Simulation summary

formula; space group; system; lab value; functional; remark; result
CoCu2Al2; R3m; -; -; EAM (force field); without LO-TO splitting; highest phonon wavenumber at q = 0 (without LO–TO splitting) 298 cm^-1
Janus SnSSe; P3m1, no. 156; -; -; optB88-vdW; without LO-TO splitting; highest phonon wavenumber at q = 0 (without LO–TO splitting) 288 cm^-1
Rh1 Si3 Tb1; I4mm, no. 107; +0.75% biaxial strain in the (001) plane; -; PBE; -; "length of lattice vector a 4.208 Å; lattice parameter c 9.762 Å; mass per unit volume 6.651 g/cm^3; mean NN distance 2.499 Å; shortest Si–neighbor distance in the first coordination shell 2.338 Å; longest Si bond length in the first coordination shell 2.562 Å"
S4 Se1 Zn5; I-4m2, no. 119; -; -; mBJ; -; calculated band gap 3.40 eV
Cr1 O6 Sr2 Ti1; P4/mmm, no. 123; -2.25% biaxial strain in the (001) plane; -; PBE; -; strain along the (001) plane normal 1.719 %
Au2 Ni1 Pt1; P2/m, no. 10; -; -; PBE; -; calculated band gap 0.00 eV
C2 Cs2 Pt1; P-3m1, no. 164; +4.5% uniaxial strain along [0001]; unstrained C2 Cs2 Pt1 (P-3m1): volume 28.71 Å³/atom (diffraction); PBEsol; -; atomic volume 29.0 Å3/atom
pentlandite Co9S8; -; -3% uniaxial strain along [001], other dimensions held; -; r²SCAN; -; "mean NN distance 2.103 Å; shortest Co–neighbor distance in the first coordination shell 2.057 Å; longest Co bond length in the first coordination shell 2.446 Å"
Bi1 Pb1; Fm-3m, no. 225; -; -; WC; without LO-TO splitting; highest phonon wavenumber at q = 0 (without LO–TO splitting) 74 cm^-1
Au2 Ba3 O6; I4/mmm, no. 139; -; -; optB86b-vdW; -; calculated band gap 0.00 eV
Sc6InN7; R-3m; at 2 GPa; -; optB88-vdW; -; atomic volume 11.6 Å3/atom
Ag1 Cu2 Sb1; R-3m, no. 166; at 4.5 GPa; -; PBEsol; -; atomic volume 15.5 Å3/atom
Au1 Cl1; -; atomically thin sheet, -0.5% biaxial strain in its plane; -; PBE+D3; doubtful; directional harmonic mean hole mass ⟨1/mh*⟩⁻¹ 0.373 m0
rutile (TiO2); -; +1% uniaxial strain along [001]; -; PBE; -; "strain energy Es 1.156 meV/atom; uniaxial tensile stress (negative in compression) 3.559 GPa"
In1 Li1 O1; Pmmm, no. 47; at 9 GPa; -; WC; -; atomic volume 12.2 Å3/atom
Cu1 Pb2 Zr1; P4/nmm, no. 129; -; -; vdW-DF-cx; -; calculated band gap 0.00 eV
rock salt ZrN; Fm-3m, no. 225; at 4 GPa; ZrN (Fm-3m) at ambient pressure: volume 11.99 Å³/atom (diffraction); PBEsol; -; atomic volume 11.6 Å3/atom
Cl1 I1 Ni1; -; atomically thin sheet, +1% biaxial strain in its plane; -; HSE03; -; total magnetic moment per atom 0.67 μB/atom
Al3 In1 N2 P2; Pm, no. 6; -; -; PBE; -; ΘD (elastic) 517.6 K
Pt1 Si4 Ti3; P2_1/m, no. 11; +1.2% uniaxial strain along [100]; -; PET-MAD-S 1.6 (machine-learned potential); -; atomic volume 14.9 Å3/atom
orthorhombic ZnSb; -; +2% uniaxial strain along [100], other dimensions held; -; r²SCAN; -; "mean NN distance 2.668 Å; shortest Zn–neighbor distance in the first coordination shell 2.664 Å; longest Zn bond length in the first coordination shell 2.908 Å"
Pb4 S3 Se1; R-3m, no. 166; -; -; PBE; -; atomic volume 27.8 Å3/atom
rock salt CaO; Fm-3m, no. 225; +2% biaxial strain in the (001) plane; unstrained CaO (Fm-3m): highest zone-centre phonon 295 cm⁻¹ (infrared dielectric response); PBE; without LO-TO splitting; highest phonon wavenumber at q = 0 (without LO–TO splitting) 288 cm^-1
Bi2Te3; Pnma; -; Bi2Te3 (R-3m): volume 33.87 Å³/atom (diffraction); PBE; -; atomic volume 37.7 Å3/atom
stishovite (SiO2); -; +3.6% shear strain between [100] and [001]; -; PET-MAD-S 1.6 (machine-learned potential); -; "strain energy Es 7.985 meV/atom; shear stress component 9.165 GPa"
BaSc2HfO6; R32; -; -; MACE-MPA-0+D3(BJ) (machine-learned potential); -; ΔEf -3.40 eV/atom
Ge1 Si3 Ti4; Cmmm, no. 65; -; -; LAK; doubtful: it includes the strain energy of another functional's geometry; ΔEf -0.38 eV/atom
Cr3Te4; C2/m; spins ferromagnetic; Cr3Te4 (monoclinic, C2/m): saturation moment per atom 0.986 μB; r²SCAN; -; total magnetic moment per atom 1.43 μB/atom
Al3 As2 P1; P3m1, no. 156; -; -; PBEsol; -; calculated minimum direct energy gap 2.101 eV
Ga1 Se1; -; atomically thin sheet, +1% uniaxial strain along a shortest lattice vector; -; HSE06@PBE; -; calculated minimum direct energy gap 2.793 eV
Ge3C; P3m1; -; -; PET-OMAD-S (machine-learned potential); -; elastic tensor component C44 11.31 GPa
GaTe; -; sheet; -; r²SCAN; -; valence band maximum below the vacuum level 5.18 eV